Crystal	Space group	System	Theory	Remark	Result	experiment
Cd4SSe3	No. 8	-	r²SCAN+D3(BJ)-ATM	-	calculated E_gap 1.22 eV	-
β-N4Si3	No. 176	-	PBE0@PBE	-	calculated smallest direct gap 6.669 eV	N4Si3 (cubic spinel, Fd-3m): band gap = 4.8 eV (powder, soft X-ray absorption and emission spectroscopy)
As2Ga5In2Sb5	No. 8	+0.5% (100) biaxial strain	PET-OMat-S (machine-learned potential)	-	average volume per atom 30.1 Å³/atom	-
Na4Ag2Fe3O6	C2/c	-	r2SCAN	-	maximum site-projected spin moment 3.580 μ_B	-
Al2CoRh	No. 123	-	PBEsol	doubtful: it includes the strain energy of another functional's geometry	enthalpy of formation -0.84 eV atom⁻¹	-
Bi2S3	-	2D sheet	HSE06	-	ionization potential (IP) 6.92 eV	-
SiGe7	Amm2	+1% uniaxial strain along [010]	HSE06	-	calculated smallest direct gap 0.435 eV	-
GeHf2O8Zr	No. 21	-	LAK	doubtful	electron band mass 1.30 mₑ	-
O8Ti3V	No. 8	-3% (001) biaxial strain	mBJ	-	calculated E_gap 2.02 eV	-
Ti5SnN6	C2/m	-	PBE	-	shortest Ti nearest-neighbour distance 2.090 angstrom; maximum first-shell bond length around titanium 2.312 angstrom	-
GeO8Sn3	No. 25	-	BLYP+D3	doubtful: it includes the strain energy of another functional's geometry	E − E(Immm ordering) 7.241 meV/atom	-
lithiophilite (LiMnO4P)	-	+2.4% biaxial strain in (001), no Poisson relaxation	PET-OMat-S (machine-learned potential)	-	E(ε) − E(0) 7.714 meV/atom; avg. in-plane stress (+ = tension) 4.359 GPa	-
CaIrO3	No. 63	+1% biaxial strain in (001), no Poisson relaxation	PBE	-	calculated E_gap 0.00 eV	unstrained CaIrO3 (post-perovskite, Cmcm): band gap = 0.34 eV (resistivity)
Cu6PtRh	No. 187	-1% (10-10) biaxial strain	SevenNet-l3i5 (machine-learned potential)	-	average volume per atom 12.6 Å³/atom	-
Na3SSe5Y3	No. 8	2 GPa	r2SCAN	-	static dielectric constant 12.0	-
In2GaAlN4	P3m1	+0.8% biaxial strain in the (0001) plane	HSE06@PBE	-	calculated E_gap 1.53 eV	-
GaAlPSb	Pmm2	-	PBEsol	-	lowest ω_opt(Γ) (< 0 if imaginary) 72.99 1/cm	-
AlBi2FeO6	No. 148	-	PBEsol	-	maximum site-projected spin moment 3.942 μ_B	-
AlInMgO4	No. 160	-1% [1-100] uniaxial strain	PBE+D3(BJ)	doubtful	directionally averaged hole effective mass (harmonic mean) 2.610 mₑ	-
HfSiW	No. 156	-	PBEsol	-	electronic density of states near the Fermi level (within about 0.2 eV) 0.478 states/eV per atom; Fermi velocity averaged over the Fermi surface 3.515 10⁵ m/s; G_H 37.47 GPa; Young's modulus (Voigt–Reuss–Hill average) 104.6 GPa; C11 214.6 GPa; C12 118.6 GPa	-
SnGeO4	P-421m	+4.5% shear strain between [001] and [110]	HSE06@PBE	-	calculated E_gap 2.77 eV	-
Se4TaV	No. 187	-1% (0001) biaxial strain	PBE+D3(BJ)	-	average volume per atom 20.1 Å³/atom	-
K2ClBr	C2/m	+4.5% shear strain between [100] and [010]	optB88-vdW	-	electron band mass 0.40 mₑ	-
α-O3W	No. 129	-	PBE	doubtful	shortest O nearest-neighbour distance 1.769 angstrom	-